At the HSE level, Ca₃Sb₂Te₂S₄ (R3̄m) shows a calculated least direct gap of 1.54 eV. According to HSE, CaIn₂As₂ (P6₃/mmc) has a calculated least direct gap of 0.56 eV. At the GGA-PBE level, Al₄SiTe₄ (I4̄) shows a calculated least direct gap of 1.97 eV. At the HSE level, GeS (C2/m) shows a calculated least direct gap of 2.04 eV. When GeS (Pnma) is measured, the smallest direct gap is 1.59 eV (single crystal, 295 K, photoreflectance). At the r²SCAN level, rhombohedral BiAlO₃ shows a calculated least direct gap of 3.53 eV. At the HSE level, TlSbO3 (P-31c) shows a calculated least direct gap of 3.53 eV. According to HSE, NaCaBiSe₃ (Cm) has a calculated least direct gap of 2.00 eV. According to HSE, Si₂S₃ (P3̄1m) has a calculated least direct gap of 3.81 eV. According to HSE, NaLi₂Sb (R3m) has a calculated least direct gap of 1.78 eV. At the HSE level, BaMg₂Se₂S (Cmc2₁) shows a calculated least direct gap of 3.55 eV. At the HSE level, AgAuGa₂Te₄ (I4̄) shows a calculated least direct gap of 0.68 eV. According to HSE, rock-salt SrTe has a calculated least direct gap of 3.26 eV. As measured, it has a smallest direct gap of 3.6 eV (optical spectroscopy).